First-principles data

| Formula | Symmetry | System | Theory | Remark | Result | measured |
|---|---|---|---|---|---|---|
| ordered Sc0.5Al0.5N | #164 | biaxial ε_∥ = -0.75%, (0001) plane | PBE | - | calculated min. direct gap 1.304 eV | - |
| HfZr2TiN4 | Pmm2 | -1.5% biaxial strain in the (001) plane | r2SCAN | - | density of states within about 0.2 eV of the Fermi energy 0.345 states/eV per atom; E(ε) − E(0) 9.184 meV per atom; mean in-plane stress σ_∥ (positive = tensile) -8.536 GPa | - |
| CdSn5O6 | - | sheet | PBEsol | doubtful | E_vac − E_CBM 3.6 eV | - |
| AlCu | #221 | at the lattice parameters of TiCu | LDA | - | density of states within about 0.2 eV of the Fermi energy 0.367 states/eV per atom; ⟨v_F⟩ 9.453 10⁵ m/s | - |
| TaWMoP3 | #187 | P-6m2 ordering, 14% unlike pairs | PBE | doubtful: it includes the strain energy of another functional's geometry | formation energy from the elements -0.7 eV per atom | - |
| InB7N8 | Amm2 | - | rev-vdW-DF2 | - | average volume per atom 10 A^3/atom | - |
| YLuCl6 | #5 | uniaxial strain ∥ [100]: +1% | PBE+D3(BJ) | - | longest Cl bond length in the first coordination shell 2.650 Å; mean transverse normal strain -0.315 % | - |
| HfO2 | P42/nmc | +2.25% biaxial strain in the (001) plane, other dimensions held | PET-OMAD-S (machine-learned potential) | - | E(ε) − E(0) 19.59 meV per atom; mean in-plane stress σ_∥ (positive = tensile) 12.43 GPa | - |
| Li2SnBr4Cl2 | #139 | - | PBEsol | doubtful | hole eff. mass (directional harmonic avg.) 1.129 m_0 | - |
| BaSrCa2Ti4O12 | #139 | ε_biax = +3% in the (001) plane, all other strains zero | PBE0+D3(BJ)-ATM | - | calculated band gap 3.9 eV | - |
| B2 ZnCu | - | - | PBEsol | - | density of states within about 0.2 eV of the Fermi energy 0.244 states/eV per atom; ⟨v_F⟩ 12.94 10⁵ m/s; shear modulus (VRH average) 38.93 GPa; Hill-averaged Young's modulus 106.6 GPa; second-order elastic constant C11 145.7 GPa; second-order elastic constant C12 131.3 GPa | shear modulus = 36.9 GPa (298 K, Hill average of single-crystal elastic constants, ultrasonic), C11 = 129.1 GPa (bcc, single crystal, ordered), C12 = 110 GPa (B2, single crystal, 298 K); ZnCu (bcc): Young's modulus = 98.067 GPa (polycrystal) |
| NiCoAl2 | #160 | - | PBE | doubtful | density of states within about 0.2 eV of the Fermi energy 1.054 states/eV per atom | - |
| NaCdSb | Pnma | -2.4% biaxial strain in the (100) plane | SevenNet-0 (machine-learned potential) | - | average volume per atom 28 A^3/atom | - |
| Ba3In2O6 | #139 | biaxial ε_∥ = -1.6%, (100) plane | PBE | - | average volume per atom 18 A^3/atom | unstrained Ba3In2O6 (I4/mmm): volume = 17.33 Å³/atom (diffraction) |
| In3PAsSb | #156 | - | PET-OMat-S (machine-learned potential) | - | average volume per atom 31 A^3/atom | - |
| SnBi2Te4 | - | sheet | PBEsol | without LO-TO splitting | highest phonon wavenumber at q = 0 (without LO–TO splitting) 146 1/cm | - |
| V2NbN3 | #174 | biaxial ε_∥ = +0.75%, (0001) plane | PBEsol | - | density of states within about 0.2 eV of the Fermi energy 0.274 states/eV per atom; E(ε) − E(0) 2.236 meV per atom; mean in-plane stress σ_∥ (positive = tensile) 5.102 GPa | - |
| Ga4P3Sb | R3m | on the lattice of In4P3Sb | PBE | - | calculated band gap 0.0 eV | - |
| ordered HgSe0.75S0.25 | #215 | - | PET-OMat-S (machine-learned potential) | - | average volume per atom 30 A^3/atom | - |
| cubic cesium tin iodide | #221 | biaxial ε_∥ = -1.6%, (111) plane | PBEsol | - | average volume per atom 46 A^3/atom | unstrained CsSnI3 (Pnma): volume = 43.59 Å³/atom (300 K, diffraction) |
| beta-lead dioxide | - | - | PBE | - | average volume per atom 15 A^3/atom | volume = 13.88 Å³/atom (diffraction) |
| LaIn2N3 | P-3m1 | - | PET-OMAD-S (machine-learned potential) | - | shear modulus (VRH average) 96.87 GPa; Hill-averaged Young's modulus 238.9 GPa; second-order elastic constant C11 298.8 GPa; second-order elastic constant C12 101.5 GPa; second-order elastic constant C13 36.77 GPa; second-order elastic constant C33 394.9 GPa | - |
| GeSi2C3 | P63mc | -2.4% biaxial strain in the (11-20) plane | MACE-MPA-0 (machine-learned potential) | - | E(ε) − E(0) 18.67 meV per atom; mean in-plane stress σ_∥ (positive = tensile) -11.51 GPa | - |
| omega-phase titanium | - | - | LDA | doubtful: it includes the strain energy of another functional's geometry | energy relative to hcp -23.23 meV per atom | - |
| Co3Pd | #44 | - | r2SCAN | doubtful: it includes the strain energy of another functional's geometry | formation energy from the elements 0.1 eV per atom | - |
| ordered In0.5Al0.5N | #156 | uniaxial strain ∥ [0001]: -0.75% | PBEsol | - | min. optical phonon freq. at Γ (imag. as negative) 143.3 1/cm | - |
| Co2FeAl | #225 | - | WC | - | ⟨v_F⟩ 6.076 10⁵ m/s; largest atomic spin magnetic moment 2.718 μ_B | CoFe0.5Al0.5 (Pm-3m): ordered moment = 2.68 μB (film, 10 nm, for Fe, 300 K, XMCD sum rules) |
| Fe5Co3Ni2 | #65 | - | EAM (force field) | doubtful: it relaxed to a cell whose proportions differ from the given one's by over 8% | shear modulus (VRH average) 56.66 GPa; Hill-averaged Young's modulus 152.3 GPa | - |
| V2CrFe | P4/mmm | - | PBEsol | - | a-axis length 2.849 Å; c 5.704 Å; theoretical density 7.522 g/cm3; average nearest-neighbor distance 2.464 Å | - |
| zinc germanium nitride | #14 | - | LDA | - | calculated band gap 1.7 eV | ZnGeN2 (Pna21): band gap = 3.4 eV (direct) |
| VSiC2 | #156 | at the lattice parameters of TaSiC2 | PBEsol | - | density of states within about 0.2 eV of the Fermi energy 0.520 states/eV per atom | - |
| ordered Sn0.5Ge0.5 | #44 | ε_biax = +2% in the (010) plane, all other strains zero | PET-OMAD-S (machine-learned potential) | - | E(ε) − E(0) 7.643 meV per atom; mean in-plane stress σ_∥ (positive = tensile) 2.075 GPa | - |